Simulation summary

Compound; Space group; Case; Functional; Remark; Ionization potential [eV]; observed
orthorhombic TiSnO4(010) slab; #65; 10.1 Å thick; SCAN; -; 7.5; -
SrMg2N2; P-3m1; (11-20) surface, 5.5 Å film; PBE+D3(BJ); -; 2.7; -
BN; -; (10-10) slab, film thickness ~9 Å; SCAN; -; 6.6; -
α-NaVO3(001) slab; #15; 11.1 Å thick; DFT-PBEsol; -; 6.8; -
cubic AlSb(110) slab; #216; 8.8 Å thick; PW91; -; 4.8; ionisation energy 5.22 eV ((110) face)
Sb2SeTe2; R3m; sheet, 1 layer; DFT (LDA); doubtful; 5.1; -
Cd2SSe; P3m1; (11-20) surface, 4.2 Å film; AM05; -; 6.0; -
rhombohedral SnGeSeTe(11-20) slab; #160; 6.3 Å thick; DFT-PBEsol; -; 4.6; -
monoclinic HfSSe; #10; 2D form, 2-layer; PBE0@PBE; -; 6.6; -
orthorhombic SnGeSe2; #26; 2D form, 2-layer; rev-vdW-DF2; doubtful; 4.3; -
rhombohedral ZnBi2Se4; #166; 2D form, 2-layer; PBEsol+D3; -; 5.3; -
orthorhombic Zn2SnO4(010) slab; #55; 9.7 Å thick; DFT-r2SCAN; -; 6.4; Zn2SnO4 (Fd-3m): ionisation energy 7.94 eV
GeSi3; R3m; (11-20) surface, 9.7 Å film, hydrogen-capped; DFT-PBEsol; -; 4.6; -
wurtzite SnC; P63mc; (11-20) surface, 5.3 Å film, hydrogen-capped; DFT (LDA); -; 5.2; -
Bi3SbS2Te4; Cm; (010) surface, 6.3 Å film; BLYP; -; 4.5; -
orthorhombic YSc2In2N5(010) slab; #71; 9.3 Å thick; DFT-PBEsol; -; 4.0; -
monoclinic Hf3S2Se2Te2; #12; 2D form, 1 layer thick; rev-vdW-DF2; -; 5.1; -
tetragonal NaZnSb(100) slab; #129; 11.0 Å thick; DFT-r2SCAN; -; 3.7; -
ScAlO3; R3c; (11-20) surface, 5.1 Å film; DFT-PBE; -; 6.4; -
ScTeCl; -; Si substitutional on Sc in a sheet, 14.3% Si-doped, at an in-plane biaxial strain of +1%; DFT-HSE06; doubtful; 5.3; -
corundum-type In2O3; R-3c; (0001) surface, 9.8 Å film; DFT-PBE; -; 6.4; In2O3 (Ia-3): ionisation energy 8.15 eV
zinc-blende SiGe(110) slab; -; H-capped slab of thickness 9.9 Å; DFT-r2SCAN; -; 4.7; -
tetragonal Zn3STe2(100) slab; #119; 4.2 Å thick; DFT-PBEsol; -; 5.3; -
monoclinic InTe(110) slab; #12; 12.4 Å thick; DFT-PBE; -; 5.1; -